Computed values

Formula; Space group; System; Theory; Remark; Result; lab value
BeHg3S4 (beryllium mercury sulfide); I-42m, tetragonal; +1% biaxial strain in the (001) plane, other dimensions held; HISS; -; "computed minimum vertical band gap 1.817 eV; strain energy 2.146 meV per atom; average in-plane stress (tensile positive) 1.535 GPa"; -
Sn3Ge; P-4m2; -; hybrid DFT (HSE06); -; "density of states within about 0.4 eV of the Fermi energy 0.058 states/eV per atom; mixing energy relative to Ge and Sn in the Fd-3m structure 41.02 meV per atom"; -
SrPtGe2 (strontium platinum germanide); R-3m, rhombohedral; -; DFT (r2SCAN); -; "crystallographic density D_x 8.136 g/cm3; mean NN distance 2.720 Å; a 4.229 Å; unit-cell parameter c 16.91 Å; average distance from the Pt site to its 6 nearest neighbors 2.572 Å"; -
PtAuAl4 intermetallic; P4/mmm, tetragonal; -; DFT-LDA; -; volume 17.3 Å^3/atom; -
lanthanum orthotantalate; Cmc21, orthorhombic; -; HLE16; -; "average high-frequency dielectric constant 5.623; direction-averaged n(0) 2.371"; LaTaO4 (monoclinic P21/c): electronic permittivity 4.63 (ceramic, 300 K, infrared reflectivity fit)
Sn2As2STe4; P-3m1; -; r2SCAN+rVV10; -; volume 28.0 Å^3/atom; -
ZrIr2Pt; P4/mmm; -; DFT-LDA; -; "density of states within about 0.2 eV of the Fermi energy 0.491 states/eV per atom; average band velocity magnitude at E_F 5.813 10⁵ m/s"; -
HfTi2Fe intermetallic; Immm, orthorhombic; -; AM05; -; "density of states within about 0.2 eV of the Fermi energy 1.067 states/eV per atom; average band velocity magnitude at E_F 2.298 10⁵ m/s"; -
In6AsSb5; Pmm2; -; rMS-RPBEl; -; volume 34.7 Å^3/atom; -
LuSc3S4F4; I4mm, tetragonal; +2.25% biaxial strain in the (110) plane; DFT (PBEsol); -; computed bandgap energy 0.50 eV; -
PbCdBr2I2; C2/m, monoclinic; +2.25% shear strain between [010] and [001]; evGW0@r2SCAN; -; computed bandgap energy 4.17 eV; -
Fe7NiN2; I4/mmm; -; DFT (r2SCAN); doubtful: two programs disagree under PBEsol; a 5.404 Å; -
A15 Ti3Sb; -; -; r2SCAN+D3(BJ); -; computed bandgap energy 0.00 eV; band gap 0 eV (a metal, no gap)
sulfuryl dichloride; Fdd2, orthorhombic; at 4 GPa; PET-OMat-S+D3(BJ) (machine-learned potential); -; volume 17.5 Å^3/atom; -
MnAl2 intermetallic; P4/mmm, tetragonal; -; hybrid DFT (HSE06); doubtful; enthalpy of formation 0.04 eV/atom; -
lutetium sesquiselenide; P21/m, monoclinic; -; DFT (PBEsol); -; volume 24.0 Å^3/atom; -
CsRbLiInH6; P3m1, trigonal; -1.6% biaxial strain in the (0001) plane; DFT (r2SCAN); -; "a 6.107 Å; unit-cell parameter c 5.138 Å; crystallographic density D_x 3.464 g/cm3; mean NN distance 2.185 Å; smallest first-neighbour distance of lithium 2.044 Å; distance from Li to its farthest first-shell neighbor 2.050 Å"; -
TiZrC; R-3m; -; hybrid DFT (HSE06); -; density of states within about 0.2 eV of the Fermi energy 0.415 states/eV per atom; -
InGaN2 (indium gallium nitride); R-3m, rhombohedral; +0.8% biaxial strain in the (10-10) plane; PBEsol+D3(BJ); -; computed minimum vertical band gap 0.514 eV; In0.5Ga0.5N (alloy, wurtzite, P63mc): band gap 1.75 eV (film, 295 K, optical absorption)
SnPdTe3S; Cm, monoclinic; -; HSE06+D3(BJ); doubtful; enthalpy of formation -0.23 eV/atom; -
In5GaSe3S3; P3m1; -; r2SCAN+D3(BJ); -; enthalpy of formation -0.70 eV/atom; -
RbSrSb; P4/nmm; -; HLE17; -; m_e* 0.28 m_0; -
PdGa2 intermetallic; Fm-3m, cubic; -; MVS; -; computed bandgap energy 0.00 eV; -
CaLaYAg intermetallic; P4mm, tetragonal; -; PET-OMat-S (machine-learned potential); -; lowest zone-centre optic mode frequency (negative when imaginary) 65.57 cm^-1; -
MnGa; Cmcm; -; DFT (r2SCAN); -; magnetic moment 1.69 Bohr magnetons per atom; -
magnesium selenate; I-4, tetragonal; -; SevenNet-l3i5+D3(BJ) (machine-learned potential); -; enthalpy of formation -1.37 eV/atom; MgSeO4 (phase not stated): formation enthalpy -968.51 kJ/mol (298 K)
Mg2Zn2S3Se; Pm; +1.6% uniaxial strain along [010], other dimensions held; DFT (PBEsol); -; computed minimum vertical band gap 2.192 eV; -
rock-salt hafnium(III) nitride; Fm-3m, cubic; -; DFT (r2SCAN); -; volume 11.6 Å^3/atom; volume 11.53 Å³/atom (diffraction)
V4Au intermetallic; I4/m, tetragonal; -; PET-OMAD-S (machine-learned potential); -; volume 13.6 Å^3/atom; -
Ca2CuZn intermetallic; R3m, rhombohedral; -; HSE06+D3(BJ); -; computed bandgap energy 0.00 eV; -
Ru2CO; R3m, rhombohedral; -; DFT (r2SCAN); -; "crystallographic density D_x 9.003 g/cm3; mean NN distance 2.082 Å; a 3.136 Å; unit-cell parameter c 14.95 Å; average distance from the Ru site to its 6 nearest neighbors 2.216 Å"; -
L10 VIr; P4/mmm; -; hybrid DFT (HSE06); -; enthalpy of formation -0.59 eV/atom; -